Q: What does r²SCAN+D4 give for Bi2O2Te in P-3m1?
A: The average volume per atom is 21 Å³ per atom.

Measurements on LiAl(PO4)(OH) (P-1) find a volume of 8.90 Å³/atom (diffraction).
Q: What does r²SCAN+rVV10 give for montebrasite (LiAl(PO4)(OH))?
A: The average volume per atom is 9 Å³ per atom.

Q: What does r²SCAN give for Ba3La2Cu4O10 in I4mm, No. 107?
A: The average volume per atom is 15 Å³ per atom.

Q: What does r²SCAN give for Sr2AsF in I-42d, No. 122?
A: The average volume per atom is 26 Å³ per atom.

Q: What does GGA-PBE give for Li4BeN2 in Pnnm, No. 58?
A: The average volume per atom is 9 Å³ per atom.

Task: estimate the r²SCAN+U result for SrMnHf2O6 in Cmcm, No. 63.
Answer: average volume per atom 13 Å³ per atom

Q: What does r²SCAN0 give for Fr2NaLaCl6 in R3?
A: The average volume per atom is 38 Å³ per atom.

Q: What does r²SCAN give for Cs2BeSn in Cmcm, No. 63 (non-spin-polarized)?
A: The average volume per atom is 41 Å³ per atom.

Task: estimate the r²SCAN+U result for NiVCl6 in P312, No. 149.
Answer: average volume per atom 24 Å³ per atom

Task: estimate the r²SCAN+U result for TlCrCl3 in Cc, No. 9.
Answer: average volume per atom 26 Å³ per atom

Task: estimate the r²SCAN+rVV10 result for Hf3Zr3N8 in R3, No. 146.
Answer: average volume per atom 11 Å³ per atom

Q: What does r²SCAN+U give for Tl4Ba3V4O15 in R-3m?
A: The average volume per atom is 17 Å³ per atom.